Crystal, Space group, Method, Remark, Result, experimental value
NaIn2PuI6, R3, r2SCAN+rVV10, -, calculated direct gap Eg^dir 1.02 eV; bandgap calculated with spin–orbit coupling (SOC) 0.85 eV, -
monoclinic As₄Ba₃Ge₂, "C2/c, no. 15", r2SCAN+rVV10, -, calculated direct gap Eg^dir 0.11 eV, -
Rb2Ba2NpO6, C2/m, r2SCAN+U, -, calculated direct gap Eg^dir 2.99 eV; bandgap calculated with spin–orbit coupling (SOC) 2.68 eV, -
C19H16CrO3Si, P-1, r2SCAN+rVV10, -, calculated direct gap Eg^dir 3.02 eV, -
trigonal Al₂AmO₈Si₂, "P3̄c1, no. 165", r2SCAN meta-GGA, -, calculated direct gap Eg^dir 0.45 eV; bandgap calculated with spin–orbit coupling (SOC) 0.00 eV, -
trigonal Cl₆Cs₂NaRu, "P3̄m1, no. 164", HSE06 hybrid DFT, -, calculated direct gap Eg^dir 2.12 eV, -
orthorhombic FeGeLiO₄, "Imma, no. 74", HSE06 hybrid DFT, -, calculated direct gap Eg^dir 2.95 eV, -
C16H19N2Sb, P-1, HSE06 hybrid DFT, -, calculated direct gap Eg^dir 3.05 eV; bandgap calculated with spin–orbit coupling (SOC) 3.01 eV; calculated spin-orbit-corrected direct band-gap energy 3.04 eV, -
AgCuZrTe3, C2/m, HSE06 hybrid DFT, -, calculated direct gap Eg^dir 0.81 eV; bandgap calculated with spin–orbit coupling (SOC) 0.53 eV; calculated spin-orbit-corrected direct band-gap energy 0.68 eV, -
tetragonal GdKNaNbO₅, "P4/nmm, no. 129", HSE06 hybrid DFT, -, calculated direct gap Eg^dir 4.73 eV, -
tetragonal Cu₂FeSe₄Si, "I4̄2m, no. 121", HSE06 hybrid DFT, -, calculated direct gap Eg^dir 2.24 eV, -
RbAgZnTe2, Cmme, HSE06 hybrid DFT, -, calculated direct gap Eg^dir 2.62 eV; bandgap calculated with spin–orbit coupling (SOC) 2.25 eV; calculated spin-orbit-corrected direct band-gap energy 2.60 eV, -
gamma-magnesium silver antimonide, -, HSE06 hybrid DFT, -, calculated direct gap Eg^dir 0.88 eV; bandgap calculated with spin–orbit coupling (SOC) 0.67 eV; calculated spin-orbit-corrected direct band-gap energy 0.69 eV, MgAgSb (I-4c2): band gap 0.16 eV (estimate from experiment)
orthorhombic CsLiS₃Th, "Cmcm, no. 63", HSE06 hybrid DFT, -, calculated direct gap Eg^dir 3.74 eV; bandgap calculated with spin–orbit coupling (SOC) 3.70 eV; calculated spin-orbit-corrected direct band-gap energy 3.74 eV, -
tetragonal K₂RbTaTe₄, "I4̄2m, no. 121", HSE06 hybrid DFT, -, calculated direct gap Eg^dir 1.86 eV; bandgap calculated with spin–orbit coupling (SOC) 1.71 eV; calculated spin-orbit-corrected direct band-gap energy 1.71 eV, -
monoclinic BiCl₅CuK, "C2/c, no. 15", r2SCAN+rVV10, -, calculated direct gap Eg^dir 1.77 eV; bandgap calculated with spin–orbit coupling (SOC) 0.97 eV, -
trigonal IrO₆PdSr, "P3̄1c, no. 163", HSE06 hybrid DFT, -, calculated direct gap Eg^dir 2.01 eV, -
triclinic C₁₇H₁₈N₂O, "P1̄, no. 2", r2SCAN+rVV10, -, calculated direct gap Eg^dir 2.79 eV, -
orthorhombic Cl₄MgNi, "Imma, no. 74", HSE06 hybrid DFT, -, calculated direct gap Eg^dir 4.52 eV, -
trigonal As₂Cs₃ErO₈, "P3̄m1, no. 164", HSE06 hybrid DFT, 4f levels left out, calculated direct gap Eg^dir 6.04 eV, -
triclinic C₆H₁₆N₂O₇P₂Zn, "P1̄, no. 2", HSE06 hybrid DFT, -, calculated direct gap Eg^dir 7.00 eV; bandgap calculated with spin–orbit coupling (SOC) 6.84 eV, -
tetragonal lead zirconate titanate 50/50 (Pb₂ZrTiO₆), "P4mm, no. 99", HSE06 hybrid DFT, -, calculated direct gap Eg^dir 3.55 eV; bandgap calculated with spin–orbit coupling (SOC) 2.99 eV; calculated spin-orbit-corrected direct band-gap energy 3.53 eV, -
Dy3NiGaSe7, P63, HSE06 hybrid DFT, 4f levels left out, calculated direct gap Eg^dir 2.28 eV, -
montroseite vanadium(III) oxide hydroxide, -, HSE06 hybrid DFT, -, calculated direct gap Eg^dir 2.43 eV, -